DFT results

Compound; Space group; Case; Method; Remark; Result; experimental value
Na2HfWO6; R-3; -; r²SCAN; -; formation energy -2.74 eV/atom; -
Si2ON2; Cmc21; -; r²SCAN+rVV10; -; static dielectric constant 5.9; static permittivity 4.8 (ceramic, at 10 GHz)
Ba3Lu4O9 (10-17) surface; R3; -; r²SCAN; -; surface energy 1.11 J/m2; -
Ga4Sb2SnTe; I-42m; -; r²SCAN+rVV10; -; "lattice thermal conductivity along a at 300 K by the Boltzmann equation in r2SCAN 14.90 W/(m K); lattice thermal conductivity along b at 300 K by the Boltzmann equation in r2SCAN 14.90 W/(m K); lattice thermal conductivity along c at 300 K by the Boltzmann equation in r2SCAN 13.33 W/(m K); free path beyond which half of the heat is carried at 300 K by the Boltzmann equation in r2SCAN 184.8 nm; mean lattice thermal conductivity with one isotope of each element at 300 K by the Boltzmann equation in r2SCAN 14.64 W/(m K); share of the heat-carrying phonons' scattering that is by four-phonon collisions at 300 K by the Boltzmann equation in r2SCAN 12.7 %"; -
Au3GaIn2; Cmcm; -; r²SCAN; -; volume 20.1 Å³/atom; -
ordered Ga0.5Al0.5N (10-10) surface; P3m1; -; r²SCAN+rVV10; -; surface energy 2.33 J/m2; -
Sn5Te6; R-3m; -; r²SCAN+rVV10; -; formation energy -0.27 eV/atom; -
AlGa2N3; Cmc2_1; carriers: holes; a thermal average over PBEsol's bands (fitted to HSE06's, with spin-orbit coupling); -; holes' conductivity mass on HSE06's bands 1.792 mₑ; -
AsKSn; P6_3mc; temperature: 300; HSE06; -; "lattice thermal conductivity in its best direction at 300 K by the Boltzmann equation in HSE06 3.84 W/(m K); mean lattice thermal conductivity with one isotope of each element at 300 K by the Boltzmann equation in HSE06 3.14 W/(m K); share of the heat-carrying phonons' scattering that is by four-phonon collisions at 300 K by the Boltzmann equation in HSE06 12.6 %; free path beyond which half of the heat is carried at 300 K by the Boltzmann equation in HSE06 24.6 nm; lattice thermal conductivity along a at 300 K by the Boltzmann equation in HSE06 3.84 W/(m K); lattice thermal conductivity along b at 300 K by the Boltzmann equation in HSE06 3.84 W/(m K)"; -
C4OTi5; R-3m; -; r²SCAN; -; magnetic moment 0.00 μB/atom; -
RhSbSe; P2_13; -; r²SCAN+D4; -; computed band gap 0.89 eV; -
Rb2SiS3; C2/m; -; r²SCAN+rVV10; -; "density 2.82 g/cm³; energy above competing phases -40 meV/atom; cohesive energy 3.94 eV/atom"; -
Ca2Ti3O8; C2/m; -; r²SCANh; -; "electronic permittivity 4.20; lowest optical vibration at Γ 91 cm⁻¹; highest vibration at Γ, with the longitudinal shift 774 cm⁻¹"; -
defect chalcopyrite Ga2S4Zn; -; -; HSE06; -; computed band gap 3.60 eV; -
Cu2La2Sn (010) surface; Cmmm; -; r²SCAN; -; surface energy 1.08 J/m2; -
YZr4N4; I4/m; -; PBEsol; -; resistivity at 300 K 27.4 μΩ cm; -
Al3N4Y; Cm; -; Meep, on r²SCAN with the gap of HSE06; -; efficiency of a flat lens's zone at 532 nm 41.3 %; -
AlGeSe; R-3m; -; r²SCAN+rVV10; -; "shear modulus 23 GPa; Young's modulus 57 GPa"; -
N5Ti4; I4/m; -; r²SCAN; -; "spread of the superconducting gap over the Fermi surface in r2SCAN 116 %; coherence length without defects in r2SCAN 22 nm; London penetration depth without defects in r2SCAN 79 nm; product of λ and the phonons' mean square energy in r2SCAN 1194 meV²; logarithmic mean energy of the phonons that couple in r2SCAN 20.8 meV"; -
GeIr; Pnma; -; r²SCAN+rVV10; -; formation energy -0.33 eV/atom; formation enthalpy -0.343 eV per atom (by direct synthesis calorimetry)
Ge2O10Zn4; Imm2; -; r²SCAN; -; magnetic moment 0.00 μB/atom; -
N9ScTi9; P-1; -; r²SCAN; -; "ratio of the second-greatest to the greatest of the three principal plasma energies 0.92; share of sunlight that a flat surface absorbs 33 %; transmittance of daylight through a film 10 nm thick 39 %; plasmonic quality −ε1/ε2 at 633 nm 0.90; reflectance at 633 nm 67 %; contrast of the reflectance between polarisations at 633 nm 4 points"; -
GeIrSc (11-21) surface; P-62m; -; r²SCAN; -; surface energy 1.67 J/m2; -
BrLaO2Sr; Cmcm; -; HSE06; -; computed least direct gap 4.41 eV; -
Br3CaIn (041) surface; Cmcm; -; r²SCAN; -; surface energy 0.15 J/m2; -
CoGaHf (10-11) surface; P-62m; -; r²SCAN; -; surface energy 2.16 J/m2; -
Hf6CoSb2; P-62m; -; the Boltzmann equation for a metal (r²SCAN, scaled by Ziman's formula, with PBEsol's spin-orbit correction); -; phonon-limited resistivity at 77 K by Ziman's formula in r2SCAN, with any correction for spin-orbit coupling 11.92 μΩ cm; -
rhombohedral F3Ga; -; -; r²SCAN; -; "density 4.57 g/cm³; energy above competing phases -1028 meV/atom; cohesive energy 4.27 eV/atom"; density 4.47 g/cm³ (trigonal, heated in F2 at 630 C), cohesive energy 4.35 eV per atom (heats of formation)
FeTa6W5; Immm; -; r²SCAN; -; magnetic moment 0.00 μB/atom; -
Au2Cd3 (110) surface; I4/mmm; -; r²SCAN; -; surface energy 0.54 J/m2; -
chalcopyrite As2SiZn; I-42d; -; Boltzmann equation in r²SCAN; -; "share of the lattice thermal conductivity that is tunnelling between modes at 300 K by the Boltzmann equation in r2SCAN 0.72 %; ratio of the best direction's lattice thermal conductivity to the worst's at 300 K by the Boltzmann equation in r2SCAN 1.08; lattice thermal conductivity in its worst direction at 300 K by the Boltzmann equation in r2SCAN 20.90 W/(m K); mean width of the phonons, as a share of their frequency, at 300 K by the Boltzmann equation in r2SCAN 0.46 %; mean lattice thermal conductivity in r2SCAN at 300 K 22.0 W/(m K)"; thermal conductivity 14 W/(m K) (300 K)
K2MgTe2; Ibam; bands: hse06, direction: fastest, kelvin: 300, field: 100, length: 50, height: 0.22; ensemble Monte Carlo (on r²SCAN's valleys corrected by HSE06, with an input set by hand); with an input chosen by hand; "mean velocity of electrons over their first 50 nm at 100 kV/cm 0.83 10⁷ cm/s; electron mobility along the field by Monte Carlo 120 cm²/(V s)"; -